Calculated properties

HSE06+D3 gives carbon diselenide (CSe2) [Cmce] a computed electronic band gap of 3.22 eV.
DFT (PBEsol) predicts that Rb2MnFeC6N6 [Fm-3m] (+1% strain applied along the [111] axis) has an average volume per atom of 15.1 Å3/atom.
hybrid DFT (HSE06) gives Au8Ag3 [C2/m] (+1.5% biaxial strain parallel to (001)) (remark: doubtful: the k-mesh, or the interpolation on it, may be too coarse) a density of states N(E) averaged over approximately EF ± 0.4 eV of 0.222 states/eV per atom.
Measurements on unstrained Nb3Sn (Pm-3n) find a volume of 18.64 Å³/atom (diffraction). hybrid DFT (HSE06) predicts that A15 niobium-tin [Pm-3n] (-2% biaxial strain parallel to (110)) has an average volume per atom of 18.2 Å3/atom.
As measured, K2O (Fm-3m) has a volume of 22.22 Å³/atom (diffraction). DFT (LDA) predicts that potassium oxide (K2O) [Pnma] has an average volume per atom of 17.9 Å3/atom.
hybrid DFT (HSE06) gives Pb3STe2 [Immm] a computed electronic band gap of 0.94 eV.
DFT (PBEsol) gives MgHgSe2 [P-4m2] a bulk modulus K of 49 GPa.
hybrid DFT (HSE06) gives Rh2CoAl3 [P4/mmm] (remark: doubtful: it includes the strain energy of another functional's geometry) a ΔEf of -1.11 eV atom⁻¹.